First-principles data

OFR2 predicts that a sheet of Na2PdCl6 has an ionization energy of 7.7 eV.
r²SCAN+D4 predicts that ordered Mg0.2Cd0.8Se(010) (Cm) (t_film = 8.6 Å) has an ionization energy of 6.1 eV.
HSE12 gives a (100) slab of cesium gallium bromide CsGaBr4 (Pnma) (t_film = 6.1 Å) an ionization energy of 8.0 eV.
HSE06 predicts that a two-dimensional structure of PdGeS3 (Cmc21) (2-layer stack) has an ionization energy of 6.3 eV.
optB88-vdW gives a (010) slab of copper hafnium sulfide Cu2HfS3 (P21/m) (t_film = 9.1 Å) an ionization energy of 5.3 eV.
rSCAN gives a (100) slab of indium aluminum oxide InAlO3 (Pnma) (t_film = 10.5 Å) an ionization energy of 7.0 eV.
r²SCAN+rVV10 gives a (100) slab of yttrium tantalum oxide YTaO4 (Pmn21) (t_film = 7.1 Å) an ionization energy of 5.8 eV.
HSE12s gives BaCaCdPAs(100) (Cmc21) (t_film = 8.7 Å) an ionization energy of 3.9 eV.
SOGGA gives a (100) slab of radium magnesium fluoride Ra2MgF6 (I4/mmm) (t_film = 8.2 Å) an ionization energy of 7.0 eV.
r²SCAN+D3(BJ) predicts that a two-dimensional structure of CdAt2 (R-3m) (4-layer stack) has an ionization energy of 6.0 eV.
r2SCAN predicts that a (010) slab of strontium calcium telluride SrCa2Te3 (Immm) (t_film = 16.1 Å) has an ionization energy of 4.8 eV.
PBEsol gives the (11-20) surface of Ca2SnTe3 (P-3m1) (6.7 Å film) an ionization energy of 3.9 eV.
HSE06 predicts that a (100)-cut slab of rubidium nickel antimonide Rb2NiSb2 (~7 Å thick, indexed on the ordered crystal's axes, outermost Sb replaced by Bi) has an ionization energy of 2.9 eV.
r2SCAN predicts that Li2WO4-IV(100) (C2/c) (t_film = 9.8 Å) has an ionization energy of 6.0 eV.
PBEsol predicts that GaAl3N2P2(010) (Cm) (t_film = 8.6 Å) has an ionization energy of 5.0 eV.
HISS gives a (110)-cut slab of barium palladium telluride BaPdTe (~11 Å thick, indexed on the ordered crystal's axes, outermost Ba replaced by Ca) an ionization energy of 4.5 eV.
r2SCAN gives PbSnSTe(010) (P21/m) (t_film = 8.6 Å) an ionization energy of 4.7 eV.
PBEsol gives In4GaAs3Sb2(010) (Cm) (t_film = 6.6 Å) an ionization energy of 4.8 eV.
r2SCAN predicts that a Nb-for-Te substitution (Nb_Te) in a sheet of ZrTeS4 (1 of 6 replaced) has an ionization energy of 5.5 eV.
r2SCAN gives the (100) surface of ZrTiGe2O8 (Cmm2) (9.6 Å film) an ionization energy of 7.6 eV.
r²SCAN+rVV10 predicts that a (100) slab of chromium tin oxide CrSnO4 (I-4m2) (t_film = 7.6 Å) has an ionization energy of 5.9 eV.
EV93 gives a (100) slab of lanthanum yttrium phosphide LaY4P5 (Immm) (t_film = 8.0 Å) an ionization energy of 3.4 eV.
vdW-DF-cx predicts that β-Ni2P2O7(110) (t_film = 9.9 Å) (remark: not the ground state) has an ionization energy of 6.3 eV.
optB88-vdW predicts that Al2B2N3As(010) (Cm) (t_film = 5.3 Å) has an ionization energy of 5.5 eV.
rVV10 predicts that a two-dimensional structure of AgNCO (P21/m) (thickness 1 layer) has an ionization energy of 7.2 eV.
r2SCAN gives a (001) slab of gallium sulfide GaS (Pnnm) (t_film = 10.9 Å) an ionization energy of 5.6 eV. In the lab, GaS (P63/mmc) shows an ionisation energy of 6.5 eV (ultraviolet photoemission in ultrahigh vacuum).
HSE06 predicts that a (001) slab of calcium vanadium nitride Ca3VN3 (Cmcm) (t_film = 7.5 Å) has an ionization energy of 3.2 eV.
LDA predicts that AlSiP3(001) (Pnma) (t_film = 12.1 Å) has an ionization energy of 5.3 eV.
r2SCAN gives Cu2ZnSiO4(010) (C2/m) (t_film = 4.2 Å) an ionization energy of 4.9 eV.
LDA predicts that a two-dimensional structure of In2GaTeSe2 (Cm) (thickness 1 layer) (remark: doubtful) has an ionization energy of 5.6 eV.
r2SCAN predicts that InAl3As3Sb(11-20) (P3m1) (t_film = 8.3 Å) has an ionization energy of 5.4 eV.
HSE06 gives Pb2Sn2SeTe3(100) (C2/m) (t_film = 21.8 Å) an ionization energy of 4.9 eV.